| compound | space group | system | experiment | method | result |
|---|---|---|---|---|---|
| Pb2SSe | C2/m | - | - | GGA-PBEsol | lattice constant a 14.08 Å; lattice constant b 4.245 Å; lattice constant c 7.348 Å; density 8.069 g/cm³; mean distance to the nearest neighbour 2.981 Å; β of the conventional cell 99.99 ° |
| Co3NiGe4 | R3 | -1.6% biaxial strain in the (0001) plane | - | GGA-PBEsol | lattice constant a 6.374 Å; lattice constant c 8.071 Å; density 9.226 g/cm³; mean distance to the nearest neighbour 2.355 Å; shortest distance from Co to its first shell of neighbours 2.347 Å; longest distance from Co to its first shell of neighbours 2.845 Å |
| ZrTaC2 | R-3m | - | - | GGA-PBE | lattice constant a 3.236 Å; lattice constant c 15.94 Å; density 10.21 g/cm³; mean distance to the nearest neighbour 2.272 Å |
| NdAlSi | I41md | - | a = 4.197, c = 14.492 Å (single crystal, 100 K, single-crystal neutron diffraction) | GGA-PBE | lattice constant a 4.256 Å; lattice constant c 14.58 Å; density 5.014 g/cm³; mean distance to the nearest neighbour 2.693 Å; shortest distance from Al to its first shell of neighbours 2.424 Å; longest distance from Al to its first shell of neighbours 2.453 Å |
| In2GaAlN4 | P3m1 | - | - | GGA-PBE | lattice constant a 3.371 Å; lattice constant c 11.04 Å; density 5.843 g/cm³; mean distance to the nearest neighbour 2.012 Å |
| Ga2AlN3 | R3 | - | - | r²SCAN | lattice constant a 5.472 Å; lattice constant c 15.39 Å; density 5.205 g/cm³; mean distance to the nearest neighbour 1.913 Å |
| RuNiSi4 | P4/mmm | -1.5% biaxial strain in the (110) plane | - | GGA-PBE | lattice constant a 3.898 Å; lattice constant c 5.591 Å; density 5.322 g/cm³; mean distance to the nearest neighbour 2.371 Å; shortest distance from Si to its first shell of neighbours 2.356 Å; longest distance from Si to its first shell of neighbours 2.943 Å |
| HfVSe4 | Cmmm | - | - | GGA-PBEsol | lattice constant a 8.648 Å; lattice constant b 8.767 Å; lattice constant c 3.610 Å; density 6.617 g/cm³; mean distance to the nearest neighbour 2.497 Å; shortest distance from Hf to its first shell of neighbours 2.583 Å |